{"compound": "beta-gallium monoselenide", "method": "r2SCAN with independent particles and HSE06's gap", "variation of the optical absorption onset with polarisation [eV]": 1.39, "ion-clamped dielectric constant within the independent-particle approximation (IPA)": 7.45, "theoretical maximum solar cell efficiency for a film 500 nm thick [%]": 18.2, "optical absorption coefficient α at 589 nm [per μm]": 1.10, "measured": "electronic permittivity 5.76 (hexagonal, along c)"}
{"compound": "rhombohedral Cu14Zn9Si3", "space_group": "R3m", "system": "(32-51) surface", "method": "r2SCAN", "γ_surf [J/m^2]": 1.4}
{"compound": "CdZnO2", "space_group": "P-4m2", "system": "temperature: 300", "method": "Boltzmann equation in PET-MAD, on a structure that the potential relaxed and DFT didn't", "directionally averaged lattice contribution to the thermal conductivity at 300 K (MLFF + BTE) [W/m-K]": 19.49, "largest eigenvalue of the κl tensor at 300 K (MLIP + BTE) [W/m-K]": 22.34, "phonon thermal conductivity κph in the direction where it is lowest, from the Boltzmann equation with an ML potential at 300 K [W/m-K]": 13.80, "ratio of maximum to minimum directional lattice thermal conductivity at 300 K from the Boltzmann transport equation with a machine learning interatomic potential": 1.62, "average isotopically pure lattice thermal conductivity at 300 K (BTE, machine-learning potential) [W/m-K]": 20.75, "average phonon linewidth as a percentage of frequency at 300 K from a BTE calculation with a machine learning potential (MLP) [%]": 0.98}
{"compound": "tetragonal HfZnAl2", "space_group": "P4/mmm", "method": "r2SCAN", "D_calc [g/cc]": 7.58, "formation energy with respect to competing phases [meV per atom]": -11, "cohesive energy of the solid [eV atom⁻¹]": 4.20, "electronic DOS g(EF) [per eV per atom]": 0.24}
{"compound": "orthorhombic TmMn6GaGe5", "space_group": "Cmm2", "method": "r2SCAN", "K0 [GPa]": 67}
{"compound": "orthorhombic Cs4NbInP4", "space_group": "P21212", "system": "temperature: 900, bands: hse06, carriers: holes, doping: 19", "method": "AMSET without the carriers' screening of phonons (r2SCAN's bands fitted to HSE06's, with spin-orbit coupling)", "p-type carrier mobility at 900 K computed with AMSET [cm²/Vs]": 1, "AMSET hole mobility along the second-best axis at 900 K [cm²/Vs]": 1, "POP share of the total hole scattering rate at 900 K (pure crystal) [%]": 95, "Fröhlich scattering rate for holes in the pristine material at 900 K [per ps]": 1012.8, "hole drift mobility μ computed using AMSET at a carrier density of 10¹⁹ cm⁻³ and 900 K [cm²/Vs]": 1, "p-type conductivity at p = 10¹⁹ cm⁻³ and 900 K (AMSET) [S/cm]": 1}
{"compound": "triclinic Cd2ZnGaSi2As5S", "space_group": "P1", "method": "DD-r2SCANH with spin-orbit coupling", "calculated VBM–CBM gap [eV]": 2.1}
{"compound": "cubic Ga (elemental gallium)", "space_group": "Fm-3m", "system": "spin-unpolarized", "method": "r2SCAN", "volume per atom [Å³/atom]": 18, "measured": "Ga (Cmcm): volume 18.63 Å³/atom (220 K, diffraction)"}
{"compound": "Ni3MoO6", "space_group": "R3", "method": "r2SCAN+U", "magnetic moment [μB per atom]": 0.0}
{"compound": "monoclinic BaMg2Si2O7", "space_group": "C2/c", "method": "r2SCAN", "volume per atom [Å³/atom]": 13, "measured": "volume 13.19 Å³/atom (diffraction)"}
{"compound": "Li2Ca4SbAsO2", "space_group": "P4/mmm", "system": "(101) surface", "method": "r2SCAN+rVV10", "γ_surf [J/m^2]": 1.1}
{"compound": "orthorhombic Nb2ON2F", "space_group": "Fmmm", "method": "r2SCAN, for the best-conducting or the mean polarisation", "energy of the lowest-lying plasmon mode for the most conducting or the mean polarization [eV]": 1.65}
{"compound": "orthorhombic Ni2SiO4 (dinickel orthosilicate)", "space_group": "Pnma", "method": "r2SCAN+U", "ΔEf [eV atom⁻¹]": -2.0, "measured": "formation enthalpy -335.85 kcal/mol (298 K)"}
{"compound": "rhombohedral Na3SbSeS3", "space_group": "R3c", "method": "r2SCAN, of the electrons alone, at long wavelengths", "birefringence": 0.094, "refr. index": 2.139}
{"compound": "Ca2Mg2Cu3Zn12", "space_group": "R-3m", "method": "r2SCAN", "shear modulus [GPa]": 46, "elastic modulus [GPa]": 117}
{"compound": "Os3O6Br4", "space_group": "Pmmm", "method": "r2SCAN+rVV10", "remark": "the magnetic order is undecided", "magnetic moment [μB per atom]": 0.1}
{"compound": "IrTe2", "space_group": "Pnnm", "method": "r2SCAN", "hyperbolic window width ΔE [eV]": 0.00, "CIELAB chroma C*ab": 5, "CIELAB L*": 71, "a* value": -1, "yellowness (b*)": -5, "lowest principal plasma energy [eV]": 3.48}
{"compound": "trigonal Pt2Ga3", "space_group": "P-3m1", "method": "r2SCAN", "electron-phonon resistivity at 300 K [uOhm cm]": 22}
{"compound": "SrPa2B2O8", "space_group": "R-3m", "method": "r2SCAN+rVV10", "minimum optical vibrational frequency [1/cm]": -44}
{"compound": "monoclinic AgO (argentic oxide)", "space_group": "P2/c", "method": "r2SCAN", "ΔEf [eV atom⁻¹]": -0.1, "measured": "AgO (P21/c): formation enthalpy -12 kJ/mol, or -0.063 eV per atom (at 298 K)"}
{"compound": "orthorhombic Ir2S3 (diiridium trisulfide)", "space_group": "Pbcn", "method": "r2SCAN", "shear modulus [GPa]": 107, "elastic modulus [GPa]": 269}
{"compound": "CdIr2Se4", "space_group": "C2/m", "method": "r2SCAN", "r2SCAN high-frequency relative permittivity": 17.74}
{"compound": "cubic MgSe (magnesium selenide)", "space_group": "Fm-3m", "system": "temperature: 300", "method": "Boltzmann equation in PET-MAD, on a structure that the potential relaxed and DFT didn't", "proportion of lattice thermal conductivity due to interband phonon tunnelling at 300 K (Boltzmann transport, machine-learned interatomic potential) [%]": 1.07, "4-phonon scattering normalised by total scattering for heat-transporting modes at 300 K (phonon Boltzmann equation, MLFF) [%]": 16.6, "mean free path above which phonons carry half of the heat at 300 K (Boltzmann transport, machine-learned potential) [nm]": 75.6, "κL along a at 300 K (MLIP, BTE) [W/m-K]": 10.34, "κL along b at 300 K (BTE, MLIP) [W/m-K]": 10.34, "c-axis lattice thermal conductivity at 300 K from the Boltzmann transport equation with a machine-learned potential [W/m-K]": 10.34}
{"compound": "monoclinic BiSbTe2Se2", "space_group": "Cm", "method": "r2SCAN+rVV10", "barrier height for layer gliding [meV Å⁻²]": 2.47, "interlayer slip barrier (harder-to-shear interface if there are two) [meV Å⁻²]": 2.86}
{"compound": "Pb2PoTe", "space_group": "I41/amd", "method": "r2SCAN+rVV10", "volume per atom [Å³/atom]": 35}
{"compound": "LiTaO2", "space_group": "R3m", "method": "HSE06", "volume per atom [Å³/atom]": 10}
{"compound": "tetragonal ordered Ga0.75Al0.25", "space_group": "P42/mnm", "method": "r2SCAN", "second-highest principal plasma energy divided by the highest": 1, "solar absorptance of a flat surface [%]": 22, "daylight transmittance at a film thickness of 10 nm [%]": 10, "plasmonic figure of merit −ε′/ε″ at 532 nm": 1.02, "reflectance R at λ = 532 nm [%]": 78, "polarised reflectance contrast ΔR at 532 nm [points]": 10}
{"compound": "orthorhombic CrMoSe2S2", "space_group": "Pmc21", "method": "r2SCAN+rVV10", "ΔEf [eV atom⁻¹]": -0.7}
{"compound": "tetragonal LaIrSi3", "space_group": "I4mm", "system": "(101) surface", "method": "r2SCAN", "γ_surf [J/m^2]": 1.4}
{"compound": "monoclinic ZrTe2Br5", "space_group": "C2/m", "method": "r2SCAN+rVV10", "volume per atom [Å³/atom]": 34}
{"compound": "orthorhombic TaNb5InSb", "space_group": "Cmmm", "method": "r2SCAN", "K0 [GPa]": 173}
{"compound": "rhombohedral Bi2MnTiO6", "space_group": "R3", "method": "r2SCAN+U", "highest magnetic moment on any atom [Bohr magnetons]": 4.13, "magnetisation μ0M [T]": 0.00, "energy gain of the FM state over the most stable alternative spin configuration [meV per magnetic atom]": -1}